DFT results

PBE predicts that monoclinic Se (C2, #5) has a lattice constant a of 7.843 Å, a lattice constant b of 4.530 Å, a lattice constant c of 5.043 Å, a density of 4.391 g/cm³, a mean distance to the nearest neighbour of 2.400 Å and a mean distance from Se to its 2 nearest neighbours of 2.400 Å. In experiments on Se (phase not stated), the density is 4.8 g/cm³ (given as specific gravity).

PBE predicts that a (100) slab of hafnium oxide (HfO2) (thickness ≈ 9 Å, Zr substituted for the outermost Hf) has an electron affinity of 2.01 eV.

PBE+D3 gives a nanosheet of α-AgF2 (layer count 2) a density of states within about 0.2 eV of the Fermi level of 0.632 states/eV per atom.

WC predicts that TiNiCd (P-62m) has a calculated band gap of 0.00 eV.

LDA predicts that the rhombohedral Pb2 S1 Te1 (11-20) surface (R-3m, #166) (8.7 Å slab) has an electron affinity of 3.92 eV.

SevenNet-l3i5 (machine-learned potential) gives rhombohedral scandium zinc aluminum oxide (ScZnAlO4) (R3m, #160) a volume of 11.1 Å³/atom.

r²SCAN gives the cubic ZnS (110) surface (9.5 Å slab) an ionization energy of 6.28 eV. When the (110) surface of ZnS (F-43m) is measured, the ionisation energy is 7.5 eV ((110) face, photoemission).

PBEsol predicts that neutral interstitial lithium in rhombohedral lithium platinum fluoride (LiPtF6) (R-3, #148) (calculated in a cell of 32 atoms) has a largest shift of a host atom of 0.216 Å.

PBE predicts that rhombohedral Mg2 S1 Se1 (R3m, #160) has a calculated widest gap near the Fermi level of 2.586 eV and a calculated gap between filled and empty levels of 2.586 eV.

PBE predicts that InGaN2 (C2/m) (remark: doubtful) has a hole mass (harmonic mean over directions) of 0.617 m_e.

PBE predicts that the hexagonal intermetallic Na3Li3Bi2 (11-20) surface (P-6m2, #187) (5.2 Å slab) has a mean distance to the nearest neighbour of 2.925 Å, a distance between the film's outermost nuclei of 3.341 Å and a shortest distance between two atoms of 2.719 Å.

PBEsol predicts that CrB-type ZrNi has a density of states within about 0.2 eV of the Fermi level of 0.687 states/eV per atom and a mean Fermi velocity of 3.141 10⁵ m/s.

PBEsol gives rhombohedral lead hafnium titanium oxide (Pb2HfTiO6) (R3m, #160) a mean electron mass of 1.28 m_e.

optB88-vdW gives the orthorhombic PtGe (001) surface (12.1 Å slab) a calculated band gap of 0.00 eV. When bulk PtGe (B31, Pnma) is measured, the band gap is 0 eV (a metal, no gap).

PBEsol gives the β-NaFeO2-type ZnGeN2 (010) surface (16.2 Å slab) a calculated band gap of 1.50 eV. Measurements on bulk ZnGeN2 (Pna21) find a band gap of 3.2 eV (powder, diffuse reflectance at room temperature).

SevenNet-l3i5 (machine-learned potential) predicts that a (001) slab of VO2(R) (4.2 Å slab) has a surface energy of 1.49 J/m2.